Calculated properties

SbB3N4 (P-43m); DFT-HSE06; calculated energy band gap: 0.00 eV
HfPd2In (Fm-3m); DFT-r2SCAN; calculated energy band gap: 0.00 eV; vs experiment: band gap = 0 eV (Heusler, a metal, no gap)
zinc-blende BeSe (F-43m); HSEsol; calculated min. direct gap: 5.458 eV; vs experiment: smallest direct gap = 5.5 eV (zincblende, direct gap at zone centre)
NiSi3P4 (I-42m); BLYP; calculated energy band gap: 0.42 eV
wurtzite BeO (P63mc), pressure: 20 GPa; DFT-PBEsol; average volume per atom: 6.4 Å³ per atom; vs experiment: BeO (P63mc) at ambient pressure: volume = 6.90 Å³/atom (diffraction)
orthorhombic OsB2 (Pmmn); DFT-PBE; average volume per atom: 9.3 Å³ per atom; vs experiment: volume = 9.14 Å³/atom (diffraction)
Ag2Cd (R-3m); DFT-r2SCAN; average volume per atom: 18.3 Å³ per atom
LiF, pressure: 3 GPa; DFT-PBEsol (remark: without LO-TO splitting); ω_max(Γ): 340 cm^-1; vs experiment: LiF (Fm-3m) at ambient pressure: highest zone-centre phonon = 305.2 cm⁻¹
zinc-blende ZnS (F-43m), +2% uniaxial strain along [110]; DFT-PBEsol (remark: doubtful); σ (uniaxial, tension positive): 1.681 GPa
gamma-MoC, pressure: 20 GPa; DFT-PBEsol; N(E) within ~0.2 eV of EF: 0.199 states/eV per atom; ⟨vF⟩: 6.018 10⁵ m/s; direction-averaged Drude plasma frequency: 4.499 eV; Drude ħω_p (ab-plane component): 4.656 eV; bare c-axis plasma frequency ωp,c: 4.168 eV; bulk resistivity × MFP, directional mean: 15.58 10⁻¹⁶ Ω m²
HfMoN2 (P-6m2); PET-OMAD-S (machine-learned potential); frequency of the lowest Γ-point optical mode (negative values denote imaginary frequencies): 124.1 cm^-1
TiAg (P-3m1); DFT-PBEsol; ρλ perpendicular to the c-axis: 15.56 10⁻¹⁶ Ω m²; ρλ along the c-axis: 15.65 10⁻¹⁶ Ω m²
rutile MgF2 (P42/mnm); DFT-PBEsol; orientationally averaged effective hole mass (harmonic average): 2.953 m_e
rock-salt BaS, (001) in-plane biaxial strain of +2%; DFT-PBE; orientationally averaged effective hole mass (harmonic average): 0.595 m_e; strain energy per atom: 7.839 meV per atom; average of the two in-plane principal stresses (tension taken as positive): 1.744 GPa
GaInP2 (P3m1); DFT-PBEsol; single-crystal elastic constant C13: 37.54 GPa; single-crystal elastic constant C33: 159.6 GPa; single-crystal elastic constant C44: 32.44 GPa; Voigt-Reuss-Hill Poisson ratio ν_VRH: 0.273; calculated Vickers hardness (empirical relation): 5.932 GPa; longitudinal sound velocity vl (polycrystalline): 5.278 km/s
Al4AsP3 (P-43m); DFT-PBEsol; average volume per atom: 21.0 Å³ per atom
MgZnO2 (P4/mmm), applied [001]–[100] shear of +4.5%; PBEsol on HSE06 bands with spin–orbit coupling (remark: doubtful); orientation-averaged electron mobility at 300 K: 313.1 cm²/Vs
Ru5Ir (R32); DFT-PBEsol; average volume per atom: 13.4 Å³ per atom
delafossite CuAlO2 (R-3m); DFT-r2SCAN; calculated energy band gap: 2.28 eV
Sc4SN3 (Pm-3m); DFT-PBEsol; average volume per atom: 12.7 Å³ per atom
hexagonal Li3P; PBEsol+D3 (remark: without LO-TO splitting); ω_max(Γ): 509 cm^-1
MgZn3O4 (Pm-3m); DFT-PBEsol; ω_max(Γ) of the simulation cell: 475.9 cm^-1; energy of mixing ΔE_mix (reference states: MgO and ZnO, both in space group Fm-3m): -5.763 meV per atom
WSiC2 (P-4m2); DFT (LDA); average volume per atom: 11.4 Å³ per atom
MgPb3Se4 (Pm-3m); PET-OMAD-S (machine-learned potential); compression modulus: 51 GPa
vacancy-ordered double perovskite Rb2ZrCl6 (Fm-3m); DFT-r2SCAN; calculated energy band gap: 4.02 eV
NiCuAl2 (P4/mmm); revPBE; formation enthalpy: -0.46 eV atom⁻¹
CoRuAl2 (P4/mmm), (1+1) SL; DFT-PBEsol; crystal density: 7.225 g/cm³; ⟨dNN⟩: 2.505 Å; cell length a: 2.914 Å; lattice parameter c: 5.792 Å; mean bond length at the Ru site for 8-fold coordination: 2.546 Å; mean bond length at the Co site for 8-fold coordination: 2.492 Å
GaAlP2 (R3m); DFT-PBEsol; frequency of the lowest Γ-point optical mode (negative values denote imaginary frequencies): 89.62 cm^-1
TiNbC2 (P4/mmm); DFT-PBEsol; cell length a: 3.099 Å; lattice parameter c: 4.373 Å; crystal density: 6.517 g/cm³; ⟨dNN⟩: 2.187 Å
RuCuNb2 (P4/mmm); DFT-PBEsol; single-crystal elastic constant C13: 189.0 GPa; single-crystal elastic constant C33: 242.2 GPa; single-crystal elastic constant C44: 75.85 GPa; direction-averaged Drude plasma frequency: 5.003 eV; Drude ħω_p (ab-plane component): 5.533 eV; bare c-axis plasma frequency ωp,c: 3.721 eV
sudburyite (PdSb) (P63/mmc), +2% biaxial strain in the (0001) plane; DFT-PBEsol; e-ph resistivity at 300 K (I ∥ ab): 15.19 μΩ cm; c-axis resistivity due to electron-phonon scattering at 300 K: 18.86 μΩ cm; e-ph coupling constant: 0.609; mean free path of electrons at 300 K: 6.829 nm
LaRuC (P4/nmm); DFT-PBE (remark: doubtful: it includes the strain energy of another functional's geometry); formation enthalpy: 0.01 eV atom⁻¹